DFT results

compound; symmetry; system; method; remark; result; experimental value
Gd2Ge2O7; P1; Sn substituting for Ge (site 4 of 4), 1 in 8; HISS; -; "calculated largest eigenvalue gap in the neighborhood of the Fermi level 5.970 eV; calculated electronic gap between occupied and empty levels 5.970 eV; total magnetization of the cell 56 μ_B; largest single-site spin moment (m_max) 6.945 μ_B"; -
SrScPO; Pmc2₁, no. 26; Cl at the O position (Cl(O)), 1 of 8 replaced; HSE06 hybrid DFT; -; "calculated largest eigenvalue gap in the neighborhood of the Fermi level 1.730 eV; calculated electronic gap between occupied and empty levels 0.000 eV"; -
Sr₂SnSe₄; Ama2, no. 40; -; r2SCANh; -; "calculated largest eigenvalue gap in the neighborhood of the Fermi level 2.994 eV; calculated electronic gap between occupied and empty levels 2.994 eV"; -
RaAlO₆I; P312, no. 149; neutral interstitial I (Iᵢ), supercell size: 27 atoms; HSE06 hybrid DFT; doubtful: the cell's symmetry or starting geometry may have kept it from a lower structure; "calculated largest eigenvalue gap in the neighborhood of the Fermi level 1.975 eV; calculated electronic gap between occupied and empty levels 1.692 eV; total magnetization of the cell 1 μ_B; largest single-site spin moment (m_max) 0.597 μ_B"; -
ordered Ga₀.₅Al₂.₅N₂P; Cm, no. 8; Si at the P position (Si(P)) (site 2 of 2), 1 of 8 replaced; HSE06 hybrid DFT; doubtful: a missing or small moment may come from starting with too little spin, or none; "calculated largest eigenvalue gap in the neighborhood of the Fermi level 0.289 eV; calculated electronic gap between occupied and empty levels 0.000 eV; total magnetization of the cell 0.000 μ_B; largest single-site spin moment (m_max) 0.000 μ_B"; -
ordered PbS₀.₇₅Se₀.₂₅; Pmm2, no. 25; -; HSE06 hybrid DFT; -; "calculated largest eigenvalue gap in the neighborhood of the Fermi level 0.908 eV; calculated electronic gap between occupied and empty levels 0.908 eV"; -
In₃Al₃P₅Sb; Pm, no. 6; Sn at the Al position (Sn(Al)) (site 3 of 3), 1 of 6 replaced; r2SCAN meta-GGA; doubtful; calculated largest eigenvalue gap in the neighborhood of the Fermi level 0.220 eV; -
Rb2HgC4N4; I41/amd; -; DD-r2SCANH; -; "calculated largest eigenvalue gap in the neighborhood of the Fermi level 10.20 eV; calculated electronic gap between occupied and empty levels 10.20 eV"; -
ordered AgBr₀.₇₅I₀.₂₅; I-42m, no. 121; neutral I monovacancy (V(I)), supercell size: 32 atoms; RS-DDH; doubtful: the cell, or its vacuum, may be too small for this result; calculated largest eigenvalue gap in the neighborhood of the Fermi level 1.371 eV; undoped AgBr0.75I0.25 (alloy, Fm-3m): band gap = 2.45 eV (4.2 K, analysis of the indirect optical absorption edge)
Sr₄FeSbO₈; Cmmm, no. 65; neutral Sr monovacancy (V(Sr)) (site 2 of 2), supercell size: 28 atoms; r2SCAN meta-GGA; not the ground state; "calculated largest eigenvalue gap in the neighborhood of the Fermi level 0.284 eV; calculated electronic gap between occupied and empty levels 0.284 eV"; -
K3CuC4N4; R3c; neutral K interstitial, 48-atom cell; DFT (PBEsol); -; "calculated largest eigenvalue gap in the neighborhood of the Fermi level 3.959 eV; calculated electronic gap between occupied and empty levels 0.000 eV"; -
ZrMoO₅; C2/c, no. 15; -; DD-r2SCANH; -; "calculated largest eigenvalue gap in the neighborhood of the Fermi level 4.711 eV; calculated electronic gap between occupied and empty levels 4.711 eV"; -
ordered Mg₀.₄Hg₀.₂Zn₀.₄S; Cm, no. 8; neutral S monovacancy (V(S)) (next to 3 Mg and 1 Zn), supercell size: 30 atoms; r2SCAN meta-GGA; -; "calculated largest eigenvalue gap in the neighborhood of the Fermi level 1.635 eV; calculated electronic gap between occupied and empty levels 1.635 eV"; -
rubidium metaphosphate; P2₁/c, no. 14; Cs at the Rb position (Cs(Rb)), 1 of 8 replaced; r2SCAN-L; -; "calculated largest eigenvalue gap in the neighborhood of the Fermi level 5.464 eV; calculated electronic gap between occupied and empty levels 5.464 eV"; -
SiO2; Ibam; Be substituting for Si (site 2 of 2), 1 in 12; M05-2X; doubtful; calculated largest eigenvalue gap in the neighborhood of the Fermi level 4.849 eV; undoped SiO2 (phase not stated): band gap = 9.0 eV (indirect)
Cd₂HgS₃; P1, no. 1; Bi at the Cd position (Bi(Cd)) (site 2 of 3), 1 of 12 replaced; HSE06 hybrid DFT; -; "calculated largest eigenvalue gap in the neighborhood of the Fermi level 1.480 eV; calculated electronic gap between occupied and empty levels 0.000 eV"; -